DFT results

TlBF4 (Pnma) by DFT (r2SCAN) → V/N 15.4 Å^3/atom; vs measured: volume 16.17 Å³/atom (diffraction)
BaCr2H4O (I4mm) by PBE, unrelaxed → mean altermagnetic band splitting calculated with PBE 0.296 eV, largest altermagnetic splitting between spin-up and spin-down bands in PBE 1.30 eV, PBE current spin polarization along the optimal direction 65 %, maximum local magnetic moment (PBE) 2.25 μ_B
SrZnSbH (P4/nmm) by DFT (r2SCAN) → V/N 21.5 Å^3/atom
NaGaH4 (P3121) by DFT (r2SCAN) → density 2.09 g/cm3, cohesive energy of the solid 2.37 eV atom⁻¹
Na3MoCl6 (P-31c) by r2SCAN+U+rVV10 → E_f -1.78 eV atom⁻¹
HClO (P2_12_12_1) by r2SCAN+rVV10 → net magnetic moment μ 0.00 μB/atom
LaVGe (I4/mmm) by DFT (r2SCAN) → V/N 23.5 Å^3/atom
Ba3Ti2Tc2O11 (Cmm2) by DFT (r2SCAN) → E_f -2.82 eV atom⁻¹
NiMn2Cr2Se6 (P-31c) by DFT (r2SCAN) → V/N 19.6 Å^3/atom
BaCaTc2O6 (Pmn2_1) by DFT (r2SCAN) → theoretical E_gap 1.42 eV
ZrOF2 (Imma) by DFT (PBE) → density 4.47 g/cm3, energy relative to competing phases 24 meV atom⁻¹, cohesive energy of the solid 6.48 eV atom⁻¹
AgZr2Se4 (P2/m) by r2SCAN+rVV10 → density 6.11 g/cm3, cohesive energy of the solid 4.96 eV atom⁻¹, DOS at E_F 0.39 per eV per atom
CsVBr3 (P6_3/mmc) by hybrid DFT (HSE06) → E_f -1.77 eV atom⁻¹
Ba2CrNpO6 (Fm-3m) by r2SCAN+U → V/N 14.3 Å^3/atom
Na2CoCl4 (Pnma) by r2SCAN+U+rVV10 → theoretical minimum direct band gap 3.66 eV
ZnMo3S4 (P1) by DFT (r2SCAN) → theoretical E_gap 1.08 eV